Hg2PbGeP4 (I-4, tetragonal) by DFT-r2SCAN → volumetric mass density 6.78 g/cm3, energy above the convex hull of competing phases 119 meV per atom, cohesive energy 2.56 eV atom⁻¹, DOS at EF 0.00 per eV per atom
Ni5GeO4(BO3)2 (Pmc21, orthorhombic) by r2SCAN+U → volumetric mass density 5.44 g/cm3, energy above the convex hull of competing phases 48 meV per atom
Sc3MgAg4 (P4/mmm, tetragonal), gap: HSE06 by Meep, on PBEsol → mask's best-focus shift between two pitches 10.1 nm, contrast for dense lines and spaces on the mask 93.3 %
LuAl3C3 (P63/mmc, hexagonal) by r2SCAN+rVV10 → V/N 12 Å^3/atom
YAgTe2 (P-421m) by r2SCANh → formation enthalpy -1.2 eV atom⁻¹
Sc3Ga4 (Immm, orthorhombic) by r2SCAN+rVV10 → V/N 18 Å^3/atom
ScZr3N4 (Pm-3m, cubic) by DFT-PBEsol → volumetric mass density 6.69 g/cm3, energy above the convex hull of competing phases 0 meV per atom, DOS at EF 0.28 per eV per atom
Tl2GeO3 (Cmc21, orthorhombic) by DD-r2SCANH with spin-orbit coupling → excess of the smallest direct bandgap over the fundamental bandgap at the DD-r2SCANH level 0.25 eV
Cs2ZrO3 (Cmcm, orthorhombic) by PBE0 → total magnetic moment per atom 0.0 Bohr magnetons per atom
Bi2O2Se (I4/mmm, tetragonal) by r2SCAN with independent particles and HSE06's gap, at long wavelengths → long-wavelength birefringence in the independent-particle approximation 0.323, independent-particle refractive index in the long-wavelength limit 3.18
As3Te2S (P-3m1, trigonal) by rVV10 → formation enthalpy 0.0 eV atom⁻¹
Sc4HfN5 (R-3m, rhombohedral), start: r²SCAN by G0W0@r2SCAN (remark: a lower bound) → inelastic lifetime τ of 2 eV holes in the G0W0 approximation 32.9 fs, hole IMFP at 2 eV (G0W0) 10.3 nm
Zr3Sn (Pm-3m, cubic) by DFT-r2SCAN → V/N 22 Å^3/atom; vs experiment: Zr3Sn (Pm-3n): volume = 22.31 Å³/atom (diffraction)
Lu2HgO4 (P-3m1, trigonal) by DFT-HSE06 → calculated minimum direct energy gap 3.74 eV, calculated Eg (with SOC) 3.47 eV
Sc2IrGa (Fm-3m, cubic) by DFT-r2SCAN → line resistivity at 8 nm linewidth and 300 K (square cross-section, r2SCAN) 38.3 μΩ-cm
LaRhGa4Ge2 (R-3m, rhombohedral), spin-orbit: if heavy by DFT-r2SCAN → Allen-Dynes logarithmic average frequency ωln (r2SCAN, any SOC correction included) 10.5 meV, defect-free London length λL calculated with r2SCAN, including the spin-orbit correction if any 62 nm, ξ_clean (r²SCAN, incl. spin-orbit coupling correction, if any) 646 nm, superconducting gap variation across the Fermi surface (r2SCAN, SOC-corrected where applicable) 102 %, λ⟨ω²⟩ (r2SCAN, with any SOC correction) 104 meV²
PtZnGe (Pnma, orthorhombic), (201) facet by DFT-r2SCAN → electron work function 4.7 eV
ScTiO3 (R-3, rhombohedral) by the spin-polarised Bethe-Salpeter equation (on G0W0's levels from HSE06) → BSE energy of the first d-d exciton 0.34 eV
alpha-GeSe (Pnma) by evGW0 from r2SCAN → smallest direct gap from eigenvalue self-consistent GW0 1.57 eV; vs experiment: smallest direct gap = 1.15 eV (single crystal, room-temperature absorption)
cubic Laves phase HfCo2 by r2SCAN+DMFT at 600 K with a fixed double counting (remark: with mostly assumed scattering) → paramagnetic DMFT electronic thermal conductivity at 600 K 26.9 W/(m·K)
ZnBeGe2N4 (Pc), temperature: 300, grain: 20 by Boltzmann equation in r2SCAN → average κL at 300 K (BTE, r2SCAN) 43.07 W/(m·K), lattice thermal conductivity along the least conductive direction at 300 K (BTE, r2SCAN) 40.43 W/(m·K), lattice thermal conductivity anisotropy ratio κ_max/κ_min at 300 K (BTE, r2SCAN) 1.12, average phonon linewidth-to-frequency ratio at 300 K from the Boltzmann transport equation with r2SCAN 0.38 %, r2SCAN BTE coherent share of κ_lat at 300 K 0.35 %, r2SCAN orientationally averaged lattice thermal conductivity κ_lat for 20 nm grains at 300 K 5.65 W/(m·K)
MnO2 (I4/m), temperature: 300 by Boltzmann equation in r2SCAN+U (remark: without scattering by spins) → directionally averaged κL at 300 K (BTE, r2SCAN+U) 60.55 W/(m·K), lattice thermal conductivity along the least conductive direction at 300 K (r2SCAN+U) 36.38 W/(m·K), lattice thermal conductivity anisotropy κ_max/κ_min at 300 K (r2SCAN+U) 2.99; vs experiment: thermal conductivity = 0.65 W/(m K) (α, 300 K, n-type, hydrothermally synthesized sample)
Y4Bi3Te (R-3m, rhombohedral) by r2SCAN+rVV10 → volumetric mass density 7.51 g/cm3, energy above the convex hull of competing phases 11 meV per atom, cohesive energy 4.69 eV atom⁻¹, DOS at EF 0.25 per eV per atom
Li2W2O7 (P-1, triclinic) by DFT-r2SCAN → formation enthalpy -2.4 eV atom⁻¹
Fe2Co3Ge (P-3m1, trigonal), (01-11) facet by DFT-r2SCAN → electron work function 4.0 eV
MnPd2Cu5 (Pbam) by DFT-r2SCAN → V/N 13 Å^3/atom
Na4CoO3 (Cc, monoclinic) by r2SCAN+U (remark: without LO-TO splitting) → highest optical phonon frequency at Γ 608 1/cm
Mg2V3O8 (P63mc, hexagonal) by r2SCAN+U → B0 152 GPa
delafossite CuGaO2 by r2SCAN+U → a-axis lattice thermal conductivity κ_lat at 300 K (r2SCAN+U, phonon BTE) 23.21 W/(m·K), lattice contribution to the thermal conductivity along b at 300 K (Peierls–Boltzmann equation, r2SCAN with a Hubbard U correction) 23.21 W/(m·K), phonon thermal conductivity in the c direction at 300 K from the BTE with r2SCAN+U force constants 37.80 W/(m·K), largest eigenvalue of κ_lat (r2SCAN+U, phonon BTE, T = 300 K) 37.80 W/(m·K), phonon mean free path at 50% cumulative lattice thermal conductivity at 300 K (BTE, r2SCAN+U) 99.7 nm, orientation-averaged κph at 300 K with all elements monoisotopic (Boltzmann transport, r2SCAN with a Hubbard U correction) 28.56 W/(m·K)
ScV2Al4 (I4/mmm, tetragonal), (112) facet by DFT-r2SCAN → E_surf 1.9 J/m2
Hf2Ti2C3 (C2/m, monoclinic), (001) facet by DFT-r2SCAN → E_surf 2.3 J/m2
famatinite-type Cu3SbSe4 by DFT-r2SCAN → r²SCAN fraction of the positive part of CTE(300 K) compensated by modes with γi < 0 14 %, αV/3 at 300 K (r2SCAN, full QHA) 11.8 ppm/K, (∂T/∂P)_S at 300 K (r2SCAN) 5.57 K/GPa; vs experiment: linear thermal expansion coefficient = 12.4 10⁻⁶/K (300 K)